Computed values

alpha-lithia, +1.6% biaxial strain in the (110) plane by r2SCANh → theoretical energy gap 6.48 eV [experiment: unstrained Li2O (Fm-3m): optical gap = 6.6 eV (optical absorption)]
Na2TeO4 (space group I4/mmm) by DFT (r2SCAN) → average volume per atom 12.9 Å^3/atom [experiment: Na2TeO4 (Pbcn): volume = 13.22 Å³/atom (diffraction)]